Simulation summary

Crystal & Symmetry & System & measured & Method & Remark & Result \\
\hline
trigonal ordered ZnSe0.5Te0.5 & No. 156 & strained +1.5% in shear between [11-20] and [1-100] & - & PET-OMAD-S (machine-learned potential) & - & lowest zone-centre optic mode frequency (negative when imaginary) 44.22 cm-1 \\
hexagonal ordered InGa0.5Al0.5O3 & No. 187 & - & - & PBEsol & - & formation energy from the elements -2.16 eV atom⁻¹ \\
monoclinic O8 Ru3 W1 & No. 12 & (010) in-plane biaxial strain of -4.5% & - & PET-OMAD-S (machine-learned potential) & - & total energy per atom referenced to zero strain 15.92 meV/atom; mean in-plane normal stress in the tension-positive convention -4.009 GPa \\
rhombohedral Fe1 Pt3 Zr2 & No. 166 & - & - & PBE & - & density of states within about 0.2 eV of the Fermi energy 0.940 states/eV per atom; spin polarization near EF -36.70 %; largest atomic spin magnetic moment 2.561 Bohr magnetons \\
orthorhombic ordered Ga0.5Al0.5N & No. 31 & under biaxial strain of +1.6% in the (001) plane, other dimensions fixed & - & SevenNet-0+D3(BJ) (machine-learned potential) & - & total energy per atom referenced to zero strain 8.204 meV/atom; mean in-plane normal stress in the tension-positive convention 7.258 GPa \\
scheelite-type BaWO4 & I41/a & - & - & r²SCAN & - & volume 16.9 Å3/atom \\
tetragonal ordered BaZr0.5Ti0.5O3 & No. 123 & input geometry: Pmm2, No. 25 & - & PBE & - & theoretical density 6.021 g cm⁻³; mean distance to the closest neighbouring atom 2.204 angstrom; a-axis lattice constant 5.821 angstrom; length of lattice vector c 4.150 angstrom; shortest interatomic distance involving Ti 1.998 angstrom \\
monoclinic ordered Sn0.5Ge0.5O2 & No. 14 & (001) in-plane biaxial strain of +0.5% & - & rigid-ion Morse (force field) & - & total energy per atom referenced to zero strain 0.769 meV/atom; mean in-plane normal stress in the tension-positive convention 2.287 GPa \\
Ga5P2As3 & R3m & - & GaAs0.6P0.4 (alloy, F-43m): band gap 1.91 eV (300 K) & HSEsol & - & theoretical bandgap energy 1.71 eV \\
trigonal C1 N3 Ti1 W3 & No. 156 & - & - & LAK & - & total magnetic moment per atom 0.11 μB/atom \\
monoclinic ordered In0.5Ga0.25Al0.25As & No. 8 & - & - & PBE & - & volume 26.5 Å3/atom \\
orthorhombic Al2 Hf1 O6 Pb1 & No. 44 & - & - & RPBE & - & direction-averaged hole mass mh (harmonic mean) 1.273 m₀ \\
orthorhombic Nb5 Ru7 Ta1 Ti1 & No. 38 & - & - & r²SCAN & - & density of states within about 0.4 eV of the Fermi energy 0.755 states/eV per atom \\
orthorhombic In1 Sb1 & No. 59 & ε_[100] = -2.25%, uniaxial & - & PBE & - & longest Sb–X distance (X = first-shell neighbor) 3.331 angstrom \\
monoclinic ordered Mg0.5Cd0.25Zn0.25O & No. 6 & - & - & r²SCAN & doubtful & direction-averaged hole mass mh (harmonic mean) 0.885 m₀ \\
tetragonal Cd1 F4 Pb1 & No. 123 & - & - & PET-MAD-S 1.6 (machine-learned potential) & - & lowest zone-centre optic mode frequency (negative when imaginary) 82.50 cm-1 \\
trigonal ordered CuGa0.5Al0.5O2 & No. 164 & - & CuGa0.5Al0.5O2 (alloy, R-3m): band gap 2.84 eV (optical absorption) & PBE & - & theoretical bandgap energy 1.39 eV \\
tetragonal Al1 O4 Ta1 & No. 115 & - & - & PBE & - & theoretical bandgap energy 3.12 eV \\
trigonal Br6 Mn1 Nb1 & No. 162 & - & - & r2SCAN+rVV10 & doubtful: it includes the strain energy of another functional's geometry & formation energy from the elements -1.30 eV atom⁻¹ \\
monoclinic ordered Ge1.5Si1.5N4 & No. 9 & - & - & PBEsol & - & average electron effective mass 0.38 m₀ \\
tetragonal Ge2 Nb1 & No. 139 & - & - & PET-MAD-S 1.6 (machine-learned potential) & - & lowest zone-centre optic mode frequency (negative when imaginary) 147.3 cm-1 \\
trigonal Al1 As1 In2 P2 & No. 156 & - & - & PBE & - & average electron effective mass 0.06 m₀ \\
monoclinic Ag2 Cu3 Pd1 Sn2 & No. 6 & strained +4.5% in shear between [010] and [001] & - & PET-OMAD-S (machine-learned potential) & - & total energy per atom referenced to zero strain 4.151 meV/atom; shear stress 1.794 GPa \\
trigonal S2 V1 & No. 164 & - & - & LDA & - & density of states within about 0.2 eV of the Fermi energy 0.681 states/eV per atom; average Fermi velocity 3.444 10⁵ m/s \\
tetragonal O6 Rb1 Ru2 Sc1 & No. 123 & - & - & PBE & - & volume 11.9 Å3/atom \\
Sr5Fe2MoO10 & I4/mmm & - & - & PBE+U & - & volume 14.9 Å3/atom \\
tetragonal N4 Nb2 Ta1 Ti1 & No. 123 & at 1.5 GPa & - & PBEsol & - & volume 10.2 Å3/atom \\
hexagonal LiO & - & ε_[11-20] = +1.6%, uniaxial & unstrained LiO (P63/mmc): volume 8.37 Å³/atom (diffraction) & PBE & - & volume 8.4 Å3/atom \\
hexagonal Na2 Nb3 S6 Te1 & No. 189 & - & - & PBEsol & - & volume 20.3 Å3/atom \\
beta-Sn3N4 & - & - & - & revPBE & without LO-TO splitting & maximum zone-center phonon frequency (no LO-TO splitting) 715 cm-1 \\
rhombohedral ordered In0.4Ga0.6N & No. 160 & - & - & PBEsol & - & lowest zone-centre optic mode frequency (negative when imaginary) 58.45 cm-1 \\
monoclinic Cd5 Hg1 S3 Se3 & No. 8 & (001) in-plane biaxial strain of +2% & - & MACE-MPA-0 (machine-learned potential) & - & total energy per atom referenced to zero strain 3.672 meV/atom; mean in-plane normal stress in the tension-positive convention 1.031 GPa \\